DFT results

## LaAgSe2 in P2/m
GGA-PBEsol results
transverse sound velocity v$_{t}$ of the polycrystalline aggregate: 1.645 km s⁻¹
Debye temperature from elastic wave velocities: 182.3 K

## tetragonal Pd$_{5}$SiP in No. 123
BLYP results
enthalpy of formation: -0.3 eV atom⁻¹

## AuSbO4 in I-4
GGA-PBEsol results
volume per atom: 15 Å³/atom

## trigonal ZrSc$_{2}$SrO$_{6}$ in No. 164
GGA-PBEsol results
C33: 253.2 GPa
C44: 50.04 GPa
ν (Hill average): 0.347
aggregate compressional wave velocity V$_{P}$: 6.958 km s⁻¹
transverse sound velocity v$_{t}$ of the polycrystalline aggregate: 3.371 km s⁻¹
Debye temperature from elastic wave velocities: 474.7 K

## monoclinic SnPbZnMgS$_{4}$ in No. 10, +1.2% uniaxial strain along [010]
r2SCAN+rVV10 results
volume per atom: 21 Å³/atom

## rhombohedral SnIn$_{5}$Ni$_{6}$ in No. 155, +1.5% shear strain between [0001] and [1-100]
HSE results
calculated band gap: 0.0 eV

## orthorhombic Al$_{7}$Ag in No. 47
GGA-PBEsol results
volume per atom: 16 Å³/atom

## hexagonal MoZrP in No. 189
GGA-PBEsol results
enthalpy of formation: -1.1 eV atom⁻¹

## GaAsS3Se in P1
GGA-PBEsol results
volume per atom: 24 Å³/atom

## HgZn2Te3 in C2221
DFT-LDA results
electron effective mass m*: 0.04 m_e

## monoclinic ordered Y$_{3}$Zn$_{2}$Al$_{0.5}$Ga$_{0.5}$ in No. 12
BEEF-vdW results
DOS near E$_{F}$ (about ±0.4 eV): 0.801 states/eV per atom

## orthorhombic TiAu$_{2}$BaTe$_{4}$ in No. 23
r²SCAN results
calculated smallest direct gap: 0.792 eV

## MnAl in Pm-3m, +1.6% biaxial strain in the (110) plane, other dimensions held
MACE-MPA-0 (machine-learned potential) results
E(ε) − E(0): 5.183 meV atom⁻¹
average in-plane stress (σ$_{xx}$ + σ$_{yy}$)/2 (tensile > 0): 3.804 GPa

## orthorhombic Ga$_{2}$ScN$_{3}$ in No. 71
GGA-PBEsol results
volume per atom: 10 Å³/atom

## tetragonal BeCN$_{2}$ in No. 119
GGA-PBEsol results
remark: without LO-TO splitting
highest phonon wavenumber at q = 0 (without LO–TO splitting): 2165 cm^-1

## rhombohedral ordered Ca$_{2}$PCl$_{0.5}$I$_{0.5}$ in No. 166
GGA-PBEsol results
volume per atom: 27 Å³/atom

## triclinic HgAgLiSiSe$_{3}$Te in No. 1
optB88-vdW results
volume per atom: 27 Å³/atom

## tetragonal GaZn$_{2}$AgSe$_{4}$ in No. 121, +2.4% uniaxial strain along [110], other dimensions held
r2SCAN+D4 results
calculated band gap: 1.2 eV

## rhombohedral In$_{2}$MgSe$_{4}$ in No. 166
PET-OMAD-S+D3(BJ) (machine-learned potential) results
lowest optical phonon frequency at Γ (imaginary shown as negative): 28.94 cm^-1

## trigonal VSTe in No. 156
r2SCAN+D3(BJ) results
volume per atom: 22 Å³/atom

## chalcopyrite CdGeAs$_{2}$
r²SCAN results
density ρ: 5.503 g/cm^3
avg. NN distance r$_{NN}$: 2.496 Å
lattice parameter a: 5.981 Å
c lattice constant: 11.30 Å
average distance d$_{avg}$ from As to the 4 nearest atoms: 2.547 Å
experiment: density 5.6 g/cm³ (crystalline state), a = 5.943, c = 11.217 Å (chalcopyrite, 298 K)

## orthorhombic BiSnCaBa in No. 47
MS-B86bl results
volume per atom: 34 Å³/atom

## ilmenite-type ZnSiO$_{3}$
DFT-LDA results
calculated smallest direct gap: 4.669 eV

## orthorhombic In$_{3}$Zn$_{3}$Co$_{3}$Zr$_{2}$Hf in No. 44
PET-MAD-S 1.6 (machine-learned potential) results
volume per atom: 16 Å³/atom

## B1 CdSe, -1.2% biaxial strain in the (110) plane
HSE results
volume per atom: 23 Å³/atom
experiment: unstrained CdSe (P63mc): volume 28.05 Å³/atom (diffraction)

## triclinic BiAg$_{2}$NaBr$_{3}$Cl$_{3}$ in No. 1
TM results
remark: doubtful: it includes the strain energy of another functional's geometry
ΔH$_{mix}$ relative to NaAg$_{2}$BiBr$_{6}$ (R3) and NaAg$_{2}$BiCl$_{6}$ (R3): 3.857 meV atom⁻¹

## monoclinic Mo$_{3}$S$_{2}$SeTe$_{3}$ in No. 8
rVV10 results
enthalpy of formation: -0.5 eV atom⁻¹

## tetragonal B$_{7}$N$_{5}$P$_{2}$ in No. 119
GGA-PBEsol results
calculated smallest direct gap: 0.855 eV

## tetragonal GaCd$_{2}$AgSe$_{4}$ in No. 121
r²SCAN results
lowest optical phonon frequency at Γ (imaginary shown as negative): 33.04 cm^-1

## tetragonal MnN, +1.6% biaxial strain in the (001) plane
HSE results
calculated band gap: 0.0 eV

## tetragonal Zn$_{2}$Ba$_{2}$PSbF$_{2}$ in No. 99
vdW-DF-cx results
calculated band gap: 0.0 eV

## tetragonal Cu$_{2}$LuLaO$_{2}$Te$_{2}$ in No. 99
r²SCAN results
lattice parameter a: 4.044 Å
c lattice constant: 9.409 Å
density ρ: 7.859 g/cm^3
avg. NN distance r$_{NN}$: 2.459 Å